DFT results

We ran PBEsol+SOC on NpNi2Ge2 [No. 123] (+1.5% [001] uniaxial strain) and found that its maximum site-projected spin moment is 3.166 μB and its maximum on-site orbital magnetic moment (absolute value) is 3.146 μB.

When Ba2HfZrF12 [No. 21] (biaxially strained by +1.5% in the (100) plane) is calculated with CHGNet 0.3.0 (machine-learned potential), the volume is 15.9 Å³/atom.

We ran r2SCAN on PdNi5 [C2/m] (spins ferromagnetic) (remark: doubtful: it includes the strain energy of another functional's geometry) and found that its heat of formation is 0.04 eV per atom.

When Eu3HgSTe3 [R3m] (+2% biaxial strain in the (11-20) plane) is calculated with r2SCAN, the net spin moment is 2.62 μ_B/atom.

When Ti7Fe4Co2 [No. 12] (under 3 GPa) is calculated with EAM (force field), the volume is 14.1 Å³/atom.

When RuVO3 [R-3] is calculated with PBEsol, the volume is 9.9 Å³/atom.

We ran mBEEF on Pt2CoPdNi4Si4 [No. 38] and found that its density of states N(E) averaged over approximately EF ± 0.4 eV is 0.333 states/eV per atom.

We ran PBEsol on W2RuPt [No. 123] and found that its elastic stiffness coefficient c33 is 554.5 GPa, its elastic stiffness coefficient c44 is 225.5 GPa, its isotropic Poisson ratio (VRH) is 0.269, its longitudinal wave velocity of the polycrystalline aggregate is 5.572 km/s, its shear sound speed (polycrystalline) is 3.131 km/s and its Debye temperature ΘD from the average sound velocity is 422.8 K.

We ran r2SCAN on ScKS2O8 [No. 12] and found that its theoretical density is 2.596 g/cm^3, its average distance from each atom to its closest neighbor is 1.631 angstrom, its unit-cell parameter a is 8.475 angstrom, its lattice constant b is 5.296 angstrom, its unit cell dimension c is 7.892 angstrom and its mean distance between the potassium site and the 2 closest atoms is 2.857 angstrom. Experimentally, it has a density of 2.58 g/cm³ (monoclinic, KFe(SO4)2 type, X-ray density).

We ran PBEsol+SOC on VPt2Ge [No. 139] (remark: not the ground state) and found that its calculated energy gap is 0.00 eV.

When Cd3ZnS3Te [No. 156] is calculated with Stillinger-Weber (force field), the elastic stiffness coefficient c44 is 28.70 GPa, the isotropic Poisson ratio (VRH) is 0.295, the longitudinal wave velocity of the polycrystalline aggregate is 4.714 km/s, the shear sound speed (polycrystalline) is 2.542 km/s and the Debye temperature ΘD from the average sound velocity is 287.6 K.

We ran r2SCAN on γ-CuTi-type TiAg (-0.8% [110] uniaxial strain) and found that its volume is 17.1 Å³/atom. When unstrained TiAg (P4/mmm) is measured, the volume is 17.17 Å³/atom (diffraction).

We ran rigid-ion Morse (force field) on Si2GeO6 [No. 5] and found that its volume is 13.7 Å³/atom.

When Mo3NbCN2 [Imm2] is calculated with MS-B86bl, the density of states N(E) averaged over approximately EF ± 0.2 eV is 0.470 states/eV per atom.

We ran r2SCAN on SrLiAs [No. 194] and found that its calculated direct band gap is 1.719 eV.

We ran SevenNet-0 (machine-learned potential) on Li2YbLuF8 [No. 82] and found that its volume is 11.9 Å³/atom.

We ran PBEsol on CoPdNi4 [C2/m] (+3% uniaxial strain along [100], other dimensions held) and found that its average distance from each atom to its closest neighbor is 2.473 angstrom, its minimum first-shell coordination distance d_min of Pd is 2.531 angstrom and its maximum first-shell Pd–neighbour separation r_max is 2.599 angstrom.

We ran PBEsol on Na2Al2SeS3 [C2] and found that its theoretical density is 2.478 g/cm^3, its average distance from each atom to its closest neighbor is 2.399 angstrom, its unit-cell parameter a is 10.94 angstrom, its lattice constant b is 6.348 angstrom, its unit cell dimension c is 6.433 angstrom and its lattice angle β of the conventional cell is 124.4 degrees.

When Pb3Cd2S5 [No. 160] (fixed Pb3Zn2S5 cell) is calculated with HSE06, the calculated direct band gap is 1.576 eV.

When NiCO3 [R-3c] (+1% uniaxial strain along [1-100]) is calculated with r2SCAN (remark: not the ground state), the net spin moment is 0.40 μ_B/atom.

We ran r2SCAN on Fr2CuF5 [No. 123] and found that its unit-cell parameter a is 6.668 angstrom, its unit cell dimension c is 4.030 angstrom, its theoretical density is 5.604 g/cm^3 and its average distance from each atom to its closest neighbor is 2.210 angstrom.

We ran LDA on VAsSiO [Pmma] and found that its net spin moment is 0.31 μ_B/atom.

When C28H12F4N4O2S2 [No. 2] (under 1 GPa) is calculated with PBEsol+D3 (remark: doubtful: the gap is so narrow that the bands may be inverted), the electron effective mass is 1.92 mₑ.

We ran r2SCAN on Pd3PtNi6 [Cm] (Cm order with 41% unlike pairs) and found that its theoretical density is 11.41 g/cm^3, its average distance from each atom to its closest neighbor is 2.496 angstrom, its unit-cell parameter a is 15.37 angstrom, its lattice constant b is 5.325 angstrom, its unit cell dimension c is 6.341 angstrom and its lattice angle β of the conventional cell is 103.6 degrees.